DFT results

rhombohedral Ga₃InP₂Sb₂ (space group R3m) | r²SCAN | volume 25.8 Å³/atom
MnFePd6 (space group P4/mmm) | SevenNet-l3i5 (machine-learned potential) | volume 14.9 Å³/atom
rhombohedral Co₉MoTa₂ (space group R3̄m), -0.8% uniaxial deformation along [0001] | EAM (force field) | volume 12.2 Å³/atom
cotunnite-type F₂Pb | PET-OMat-S (machine-learned potential) | volume 16.9 Å³/atom; vs measured: volume = 15.91 Å³/atom (diffraction)
rhombohedral C₅Si₄Sn (space group R3m), +1.5% (0001) biaxial strain | LAK | volume 11.9 Å³/atom
monoclinic MoS₂Se₂W (space group Cm), +1.5% (100) biaxial strain | PET-OMAD-S+D3(BJ) (machine-learned potential) | volume 17.9 Å³/atom
hexagonal MoSe₄W (space group P6̄m2), +0.8% (0001) biaxial strain | GFN1-xTB (tight binding) | volume 19.6 Å³/atom
tetragonal N₃Ti₂Zr (space group I4/mmm) | PBE | volume 10.6 Å³/atom
rhombohedral AlLa₂O₆Sc (space group R3) | PBE | volume 13.6 Å³/atom
tetragonal Co₂Ru₃Si₁₀ (space group I4/mmm) | SevenNet-l3i5 (machine-learned potential) (remark: doubtful: it relaxed to a cell whose proportions differ from the given one's by over 8%) | volume 14.0 Å³/atom
Ti3Mo3Co7 (space group R3m) | MACE-MPA-0 (machine-learned potential) | volume 12.9 Å³/atom
orthorhombic Ge₃MnS₂Se₂ (space group Imm2), +1.5% (001) biaxial strain | MACE-MPA-0 (machine-learned potential) | volume 21.3 Å³/atom
orthorhombic N₃NbTaZr (space group Imm2), -1.2% (001) biaxial strain | r²SCAN | volume 11.1 Å³/atom
hexagonal Ge₃Sn (space group P6₃mc), +1.5% uniaxial deformation along [0001] | PET-OMat-S (machine-learned potential) | volume 27.3 Å³/atom
tetragonal CrN₅Ti₃Zr (space group I4mm), -0.8% (001) biaxial strain | PBEsol | volume 9.6 Å³/atom
tetragonal CGe₂O₂ (space group I4̄m2) | PBE+D3(BJ) | volume 12.2 Å³/atom
monoclinic B₄N₃P (space group Cm), +0.75% (001) biaxial strain | PBEsol | volume 7.4 Å³/atom
hexagonal BF₁₀PPb (space group P6̄2m) | PBE | volume 14.3 Å³/atom
hexagonal CIn₂SV (space group P6̄m2) | PBEsol | volume 18.6 Å³/atom
rhombohedral CMoNTi (space group R3m) | PBE | volume 10.1 Å³/atom
monoclinic AlGa₃N₄ (space group C2/m) | PET-OMat-S (machine-learned potential) | volume 9.4 Å³/atom
hexagonal Si₂W, +2% (112̄0) biaxial strain | PET-MAD-S 1.6 (machine-learned potential) | volume 13.7 Å³/atom; vs measured: unstrained Si2W (I4/mmm): volume = 13.48 Å³/atom (diffraction)
orthorhombic AlB₃N₄ (space group Imm2), at 3 GPa | PET-OMat-S+D3(BJ) (machine-learned potential) | volume 9.6 Å³/atom
trigonal Mo₂SSe₂Te (space group P3m1), P3m1 ordering, 31% unlike pairs | MACE-MPA-0+D3(BJ) (machine-learned potential) | volume 20.5 Å³/atom